Computed values

[PBE] Rb2CuAsCl6 (No. 164): conduction-band effective mass = 0.59 mₑ
[LAK] Na4PNF2 (No. 156), under 3 GPa: DOS near E_F (about ±0.2 eV) = 0.168 states/eV per atom
[PBEsol] NiAgCu2 intermetallic (No. 11), -3% biaxial strain parallel to (010): longest center-to-vertex distance in the Ag coordination polyhedron = 2.735 Å, out-of-plane strain ε_⊥ for the (010) orientation = 3.648 %
[rigid-ion Morse (force field)] Mg4GeSiO8 (No. 156) (remark: without LO-TO splitting): maximum zone-center phonon frequency (no LO-TO splitting) = 887 cm⁻¹
[MACE-MPA-0 (machine-learned potential)] hafnium titanium chromium nitride (HfTi4Cr2N7) (No. 160): mean atomic volume = 10 Å³ per atom
[PBEsol] LuScSi2O7 (No. 5), +3.6% biaxial strain parallel to (100): conduction-band effective mass = 2.39 mₑ
[r2SCAN] CuBr, sheet: electron affinity χ = 3.4 eV
[PBEsol] hafnium titanium niobium nitride (HfTiNbN3) (No. 107), +3% biaxial strain parallel to (110) (remark: doubtful): E_strained − E_unstrained = 34.73 meV/atom
[r2SCAN] silver bromide (AgBr) (No. 63): conduction-band effective mass = 0.20 mₑ; vs experiment: AgBr (Fm-3m): electron mass = 0.3 m_e (polaron mass, low magnetic field, approximate, cyclotron resonance)
[PBE+D3(BJ)] Fe2SeTe (P4/nmm), +2% uniaxial strain along [110]: magnetic moment per atom = 0.9 μB per atom
[PET-OMAD-S (machine-learned potential)] rock-salt PbSe (Fm-3m), at 1 GPa: mean atomic volume = 28 Å³ per atom; vs experiment: PbSe (Fm-3m) at ambient pressure: volume = 28.45 Å³/atom (120 K, diffraction)
[PBEsol] hafnium titanium nitride (Hf2Ti3N5) (No. 166), uniaxial strain ε = +2.4% along [0001]: average transverse strain = -0.666 %
[PBEsol] valentinite (Sb2O3), -0.5% biaxial strain parallel to (010): hole effective mass (harmonic mean over directions) = 0.841 mₑ, E_strained − E_unstrained = 0.255 meV/atom, mean in-plane normal stress in the tension-positive convention = -0.412 GPa
[PBEsol] CdHgTe2 (P-4m2): mean atomic volume = 35 Å³ per atom
[PBE] TaNbBi2 intermetallic (No. 8): E_f = 0.4 eV atom⁻¹
[PBEsol] lead hafnium titanium oxide (Pb3HfTi2O9) (No. 99): hole effective mass (harmonic mean over directions) = 0.495 mₑ
[PBEsol] GaBP2 (P3m1), +0.5% biaxial strain in the (0001) plane: E_strained − E_unstrained = 0.599 meV/atom, mean in-plane normal stress in the tension-positive convention = 1.247 GPa
[LDA] rhodium cobalt arsenide (RhCoAs) (No. 62), uniaxial strain ε = +3.6% along [010] (remark: doubtful: it includes the strain energy of another functional's geometry): E_strained − E_unstrained = 18.03 meV/atom
[PBE] MoSiC2 (No. 115), +1% biaxial strain parallel to (001): DOS near E_F (about ±0.2 eV) = 0.697 states/eV per atom, mean Fermi speed = 3.744 10⁵ m/s, E_strained − E_unstrained = 1.899 meV/atom, mean in-plane normal stress in the tension-positive convention = 2.591 GPa
[PBEsol] potassium tungsten oxide (K3W4O12) (No. 229), uniaxial strain ∥ [001]: +2%, transverse dimensions constant: DOS near E_F (about ±0.4 eV) = 0.179 states/eV per atom, E_strained − E_unstrained = 7.469 meV/atom, uniaxial stress (+ tensile, − compressive) = 9.371 GPa
[PET-MAD-S 1.6 (machine-learned potential)] Li2MgPb intermetallic (No. 194): elastic constant C44 = 13.34 GPa, Voigt-Reuss-Hill Poisson ratio ν_VRH = 0.208, isotropic aggregate V_P = 3.549 km/s, S-wave velocity of the polycrystalline material = 2.154 km/s, elastic Debye temperature θ_D = 250.6 K
[LDA (VWN)] Sc5N4P (No. 12), uniaxial strain ∥ [010]: -1.5%, transverse dimensions constant: calculated bandgap energy = 0.0 eV
[rev-vdW-DF2] Sn3GeO4 (No. 4), -3% biaxial strain parallel to (010): mean atomic volume = 17 Å³ per atom
[PBEsol] Mg3ZnO4 (P4/mmm), at 5 GPa: length of lattice vector a = 2.963 Å, c lattice constant = 8.369 Å, crystal density = 4.572 g/cc, mean nearest-neighbour distance = 2.083 Å, minimum first-shell coordination distance d_min of O = 2.070 Å, longest center-to-vertex distance in the O coordination polyhedron = 2.115 Å